Calculated properties

According to r2SCAN0, Ba<sub>2</sub>ZnWO<sub>6</sub> (space group Fm-3m, No. 225) (on the r2SCAN structure) has a calculated minimum direct energy gap of 5.58 eV.
At the r2SCAN0 level, tetragonal BiOCl (space group P4/nmm, No. 129) (on the r2SCAN+rVV10 structure) shows a calculated minimum direct energy gap of 5.12 eV. In experiments on it, the smallest direct gap is 3.5 eV (298 K, optical absorption).
At the hybrid DFT (HSE06) level, BaLa2In2Se7 (space group Pbam) shows a calculated minimum direct energy gap of 1.60 eV.
According to r2SCAN0, NaCl-type BaO has a calculated minimum direct energy gap of 4.23 eV. In experiments on BaO (Fm-3m), the smallest direct gap is 3.98 eV (NaCl type, single crystal, 2 K, direct gap at X point).
At the DFT-PBE level, antifluorite Li<sub>2</sub>Se (space group Fm-3m, No. 225) shows a calculated minimum direct energy gap of 3.36 eV.
At the GLLB-SC level, wurtzite AlN (space group P6<sub>3</sub>mc, No. 186) (on the r2SCAN structure) shows a calculated minimum direct energy gap of 6.52 eV. In experiments on it, the band gap is 6.0 eV (direct).
At the rev-vdW-DF2 level, sulvanite Cu<sub>3</sub>VS<sub>4</sub> (space group P-43m, No. 215) shows a calculated minimum direct energy gap of 1.37 eV.
According to revPBE, CaGa<sub>2</sub>O<sub>4</sub> (space group Pna2<sub>1</sub>, No. 33) has a calculated minimum direct energy gap of 3.00 eV.
According to PBE0, perovskite BaZrS3 (space group Pnma) has a calculated minimum direct energy gap of 2.47 eV. In experiments on BaZrS3 (Pnma), the band gap is 1.78 eV (powder, diffuse reflectance).
According to DD-r2SCANH with spin-orbit coupling, Tl<sub>6</sub>SI<sub>4</sub> (space group P4/mnc, No. 128) (on the r2SCAN+rVV10 structure) has a calculated minimum direct energy gap of 2.18 eV. In the lab, it shows a band gap of 2.04 eV.
According to HSEsol, rhombohedral B4C (space group R-3m) has a calculated minimum direct energy gap of 2.50 eV. When it is measured, the band gap is 2.0 eV (icosahedral).
According to G0W0 from r2SCAN, plus r2SCAN's shift by spin-orbit coupling, KY(TeO<sub>3</sub>)<sub>2</sub> (space group Pnma, No. 62) (on the r2SCAN structure) has a calculated minimum direct energy gap of 5.29 eV.